LiSbTe2(100) (P-421m) (slab thickness = 11.0 Å) was studied in rev-vdW-DF2, where its ionization energy equals 5.1 eV.
Within DFT-r2SCAN, a neutral O interstitial in NbW3S2Se6 (P1) (24-atom cell) (remark: doubtful) is found to have a density of states within about 0.4 eV of the Fermi level of 0.284 states/eV per atom.
cinnabar (HgS) (P3221) was studied in PET-OMAD-S+D3(BJ) (machine-learned potential), where its formation energy equals -0.3 eV/atom. Measurements on it find a formation enthalpy of -58.6 kJ/mol (red, 298 K).
Ga_Si (site 4 of 4) in Ir2PtNiSi4 (Pm) (12.5% Ga doping) was studied in DFT (LDA), where its density of states within about 0.4 eV of the Fermi level equals 0.267 states/eV per atom.
Within r²SCAN+rVV10, Zr substituting for Ta (site 4 of 4) in Ta5NbN6 (Cm) (1 in 10) is found to have a substitution energy of -1.2 eV.
Within DFT-PBE, SnSi7 (P-43m) is found to have a highest zone-centre vibration of the computed cell of 470.5 cm⁻¹ and an energy of mixing from Si and Sn in the Fd-3m structure of 78.06 meV/atom.
Within DFT-PBEsol, NbMoAs2(11-20) (P-6m2) (slab thickness = 4.8 Å) is found to have a surface energy of 1.2 J/m2.
An isolated sheet of GeSb2Te4 (GST124) (R3m) (layer number N = 1) was studied in optB88-vdW (remark: doubtful), where its ionization energy equals 5.3 eV.
Within PBE+D3, InGaSb2(11-20) (P3m1) (slab thickness = 6.8 Å) is found to have an ionization energy of 4.9 eV.
The (100) facet of HfSiSe (hafnium silicon selenide) (P4/nmm) (slab thickness = 5.4 Å) was studied in HSEsol (remark: doubtful), where its work function equals 4.6 eV.
A (100) film of BaHCl (about 9 Å thick) was studied in DFT-PBEsol, where its electron affinity equals 1.3 eV.
Within DFT-PBEsol, neutral V_O (site 4 of 5) in SiO2 (silica) (C2) (36-atom supercell) is found to have a theoretical widest gap near the Fermi level of 4.692 eV and a theoretical gap between filled and empty levels of 4.692 eV. When undoped SiO2 (phase not stated) is measured, the band gap is 9.0 eV (indirect).
Within rev-vdW-DF2, a neutral Zr vacancy in OsZr (Pm-3m) (32-atom cell, Zr-rich) (remark: doubtful: it includes the strain energy of another functional's geometry) is found to have a formation energy of 4.7 eV.
Within DFT-PBEsol, the (001) surface of PtPdTe4 (P21/c) (9.8 Å film) is found to have a work function of 4.6 eV.
Neutral V_Ta in AlTaO4 (aluminum tantalate) (P2/c) (24-atom supercell) was studied in DFT-r2SCAN, where its theoretical widest gap near the Fermi level equals 2.692 eV and its theoretical gap between filled and empty levels equals 0.000 eV.
Neutral Lu_i in LuScSi2O7 (C2) (33-atom simulation cell, with respect to the elemental phases) was studied in r²SCAN+rVV10 (remark: doubtful: it includes the strain energy of another functional's geometry), where its formation energy equals 3.6 eV.
Within BLYP, La2ScAlO6 (R-3) (remark: doubtful: it includes the strain energy of another functional's geometry) is found to have an energy of mixing from LaAlO3 and LaScO3 in the R-3c structure of 4.681 meV/atom.
Bi2S3 (bismuth sulfide) (R-3m) was studied in PET-OMAD-S+D3(BJ) (machine-learned potential), where its volume equals 24 Å³/atom. When Bi2S3 (Pnma) is measured, the volume is 24.91 Å³/atom (diffraction).
Within r²SCAN+D3(BJ), neutral V_Hg in Hg2SO4 (mercurous sulfate) (P2/c) (28-atom simulation cell, with respect to the elemental phases) is found to have a formation energy of 2.4 eV.
Zn6TeS2Se3(100) (C2) (slab thickness = 11.9 Å) was studied in Stillinger-Weber (force field), where its surface energy equals 1.0 J/m2.
Within DFT-PBE, SnBi2Se2S (Imm2) (remark: doubtful: the cell and its end members may not have kept one structure) is found to have an energy of mixing from SnBi2Se3 and SnBi2S3 in the Immm structure of 7.002 meV/atom.
Neutral V_Pd (site 1 of 3) in PtPd5Si3 (Amm2) (36-atom supercell) was studied in rev-vdW-DF2, where its density of states within about 0.4 eV of the Fermi level equals 0.231 states/eV per atom.
A sheet of WTeS (C2/m) (2 layers) was studied in DFT-r2SCAN, where its ionization energy equals 4.8 eV.
Within DFT (LDA), ZrNiSi2 (Pmn21) is found to have a density of states within about 0.2 eV of the Fermi level of 0.280 states/eV per atom.